First-principles data

formula	space group	method	volume [Å³/atom]	experimental value
orthorhombic I	Cmce	optB86b-vdW	40.0	volume 42.63 Å³/atom (diffraction)
xenotime yttrium orthophosphate	-	vdW-DF3-opt2	12.0	volume 11.94 Å³/atom (diffraction)
Heusler Ru2MnSi	Fm-3m	PBE	12.9	-
Co₃V	P6₃/mmc, no. 194	LDA	10.1	Co3V (P6/mmm): volume 11.21 Å³/atom (diffraction)
Fe₂BaSe₃	Pnma, no. 62	HSEsol	24.7	volume 24.50 Å³/atom (5 K, diffraction)
monoclinic barium orthotitanate	-	PET-OMATPES (a learned potential that was trained on r2SCAN), at its own relaxed structure and not DFT's	17.8	volume 17.65 Å³/atom (diffraction)
Pr3Ga3Ge2O10S3	P-62c	MS2	15.5	-
cotunnite-type PbBr2	Pnma	SCAN	31.1	volume 30.32 Å³/atom (diffraction)